Computed values

ZrGaGe2 (Cmcm) by r²SCAN => V/N 18.2 Å^3/atom
LiBa3LaTeO8 (Cmcm) by r²SCAN+rVV10 => V/N 15.3 Å^3/atom
HgPdO2 (C2/m) by r²SCAN+rVV10 => V/N 14.2 Å^3/atom
alpha-PbO2-type germanium(IV) oxide by r²SCAN => V/N 9.2 Å^3/atom; vs experimental value: GeO2 (P42/mnm): volume = 9.22 Å³/atom (diffraction)
LiAl4Sb4I (Pmn21) by r²SCAN+rVV10 => V/N 29.7 Å^3/atom
Ni2Te3O8 (C2/c) by r²SCAN+U => V/N 14.2 Å^3/atom
LaYSe2F2 (R-3m) by r²SCAN+rVV10 => V/N 23.1 Å^3/atom
LiMgZnAlS4 (I-4) by r²SCAN => V/N 20.4 Å^3/atom
Y2GeO5 (yttrium oxyorthogermanate) (C2/c) by r²SCAN => V/N 14.1 Å^3/atom; vs experimental value: volume = 14.09 Å³/atom (300 K, diffraction)
Ir(HF2)3 (Im-3) by r²SCAN+rVV10 => V/N 13.4 Å^3/atom
Mg5Zn4O9 (P-3m1) by r²SCAN => V/N 9.5 Å^3/atom
TiAs2O7 (titanium pyroarsenate) (P21/c) by HSE => V/N 14.2 Å^3/atom; vs experimental value: volume = 13.49 Å³/atom (298 K, diffraction)
BiGaO4 (Cmmm) by r²SCAN => V/N 11.8 Å^3/atom
In19AlSb4As16 (P1) by HSE => V/N 29.3 Å^3/atom
CaZrSb2 (P-3m1) by r²SCAN => V/N 28.9 Å^3/atom
α-quartz SiO2 (P3221) by r²SCAN => V/N 12.6 Å^3/atom; vs experimental value: volume = 12.54 Å³/atom (diffraction)